Computed values

| crystal | symmetry | system | method | volume per atom [A^3/atom] | lab value |
|---|---|---|---|---|---|
| KPbBi | Imm2 | - | r2SCAN+rVV10 | 36 | - |
| trigonal As6 Bi1 K3 Se12 | P3̄, #147 | - | DFT (r2SCAN) | 30 | - |
| Ti2AlN | P63/mmc | - | DFT (r2SCAN) | 13 | - |
| monoclinic B2 Co1 Fe1 | P2₁/m, #11 | - | DFT (r2SCAN) | 8 | - |
| trigonal Ca7 Mn1 O48 Ru16 | P3̄1m, #162 | - | DFT (r2SCAN) | 12 | - |
| monoclinic B4 Ba7 S13 | C2/c, #15 | - | DFT (r2SCAN) | 26 | volume = 25.84 Å³/atom (diffraction) |
| ScFeSi | Pnma | no spin | DFT (r2SCAN) | 14 | - |
| tetragonal Ti1 V2 | I4/mmm, #139 | - | DFT (r2SCAN) | 15 | - |
| Ag8Ga8TeSe7S8 | P1 | - | r2SCANh | 23 | - |
| wurtzite-derived CdGeN₂ | - | - | DFT (r2SCAN) | 13 | - |
| Nb2Se2S | P21/m | - | DFT (r2SCAN) | 20 | - |
| orthorhombic Ag2 Cd1 Ge1 S4 | Pna2₁, #33 | - | r2SCAN+rVV10 | 23 | - |
| orthorhombic Ca1 O3 Te1 | Pnma, #62 | - | r2SCAN+rVV10 | 15 | Ca1 O3 Te1 (P-1): volume = 16.45 Å³/atom (275 K, diffraction) |
| rhombohedral Ho3 O6 Rh1 | R3̄, #148 | - | DFT (r2SCAN) | 13 | - |
| tetragonal Ge1 Te4 Tl2 Zn1 | I4̄2m, #121 | - | hybrid DFT (HSE06) | 32 | - |
| triclinic Ag1 In1 S5 Zn3 | P1, #1 | - | r2SCAN+rVV10 | 21 | - |
| orthorhombic Cu1 Hf1 Se3 Tl1 | Cmcm, #63 | - | r2SCANh | 24 | - |
| monoclinic Na2 O2 Zn1 | P2₁/c, #14 | - | hybrid DFT (HSE06) | 13 | - |
| orthorhombic Mn3 Pt5 | Cmmm, #65 | - | DFT (r2SCAN) | 15 | - |
| tetragonal Ba1 Cu1 F1 S1 | P4/nmm, #129 | - | r2SCAN+rVV10 | 19 | - |
| W15Rh48Cu | Fmm2 | - | DFT (r2SCAN) | 14 | - |
| monoclinic S5 Tl7 | C2/m, #12 | - | DFT (r2SCAN) | 30 | - |
| tetragonal Mo1 Ni9 Zn2 | P4/mmm, #123 | - | DFT (r2SCAN) | 11 | - |
| Cs7RbMg4(SeO4)8·24H2O | P1 | - | DFT (r2SCAN) | 12 | - |